First-principles data

1. BaCa2InO4F in I4/mcm, #140, fixed BaCa2GaO4F cell: r2SCAN calculated band gap 4.04 eV
2. TiMnO4 in P2_1/c, #14, +1% (001) biaxial strain: HSE06 calculated band gap 2.02 eV
3. TiMoGe in Pnma, at 7.5 GPa: HSE06 calculated band gap 0.00 eV
4. AlGaSSe2 in Cm, #8, Cm-ordered, unlike-pair fraction 57%: HSE06 calculated band gap 2.72 eV
5. Cs2LiCrBr6 in P-3m1, #164, parallel spins: HSE06 calculated band gap 3.14 eV
6. La4SbP2Te in P2/m: LDA calculated band gap 0.00 eV
7. SnSi5C6 in R3, #146, under uniaxial strain of -2% in the [0001] direction: HSE06@PBE calculated band gap 3.37 eV
8. CsAlAsH in P3m1, +2.4% biaxial strain in the (0001) plane, other dimensions held: HSE06 calculated band gap 2.35 eV
9. Sc2MnAgC in P4/mmm, #123, shear strain of +2.25% between the [001] and [110] directions: PBEsol calculated band gap 0.00 eV
10. ordered Sr3Si0.75Ge0.25O in Pm, #6: CAM-B3LYP calculated band gap 3.15 eV
11. L10 TiIr, shear strain of +1.8% between the [001] and [100] directions: N12 calculated band gap 0.00 eV; vs experiment: unstrained TiIr (phase not stated): band gap = 0 eV (a metal, no gap)
12. LiFeI4 in P2/m, #10, alternating spin-up and spin-down (010) planes: HSE03 calculated band gap 1.17 eV
13. Ba2SiS4 in Ama2, #40, fixed Sr2SiS4 cell: HSE06 calculated band gap 4.02 eV
14. ordered Ti3Co2Si1.5Ge1.5 in Amm2, #38, fixed Hf6Co4Si3Ge3 cell: HSE06 calculated band gap 0.00 eV
15. Sc2CrAuC in Cmmm, #65, parallel spins: LDA calculated band gap 0.00 eV
16. CsCuC2 in P42/mmc: GW (G0W0@r2SCAN) calculated band gap 2.95 eV
17. ordered Hf0.5Zr0.5OSe in Pmm2, #25, at a pressure of 6 GPa: rSCAN calculated band gap 1.09 eV
18. Rb2KAs in P6_3/mmc, #194, (0001) plane strained biaxially by +1%, remaining dimensions unchanged: HSE06 calculated band gap 0.46 eV
19. α-AgGaO2, under uniaxial strain of +1.6% in the [0001] direction: LDA calculated band gap 0.70 eV; vs experiment: unstrained AgGaO2 (3-layer polytype, R-3m): band gap = 2.5 eV (powder, diffuse reflectance)
20. Pd2CoNiSb8 in P-1, #2: BEEF-vdW calculated band gap 0.00 eV
21. Zn2HgN6F6 in C2/m, #12: vdW-DF-C09 calculated band gap 3.56 eV
22. AlBN2 in P3m1: PBE0 calculated band gap 6.24 eV
23. cristobalite-type GeO2 in P4_12_12, #92, under uniaxial strain of -2.4% in the [110] direction: evGW0@r2SCAN calculated band gap 6.70 eV; vs experiment: unstrained GeO2 (rutile, P42/mnm): optical gap = 5.35 eV (direct-allowed transition)
24. Zn6S2Te3Se in P1, at 4 GPa: r2SCANh calculated band gap 2.48 eV
25. LiSc2OsO6 in P2_1/c, #14, +0.5% (001) biaxial strain: GW (G0W0@r2SCAN) calculated band gap 1.91 eV
26. C2N2S2Se in Pnma, #62, at a pressure of 0.5 GPa: evGW0@PBEsol calculated band gap 4.17 eV
27. C14H4Te12 in P-1, at 3 GPa: HSE06+D3(BJ) (remark: doubtful) calculated band gap 0.31 eV
28. Li3SbS4 in I4/mmm, #139, at a pressure of 3 GPa: EV93 calculated band gap 0.00 eV
29. W2N in P-31m, #162: OFR2 calculated band gap 0.00 eV
30. Sr4NbSb3O14 in Cm, #8, -2% (001) biaxial strain: HSE06 calculated band gap 2.61 eV
31. Mg2Y3Sn in P-3m1, #164: WC calculated band gap 0.00 eV
32. Ba4Zn6TlGaSn8 in I-42m, #121: HSE06 calculated band gap 0.00 eV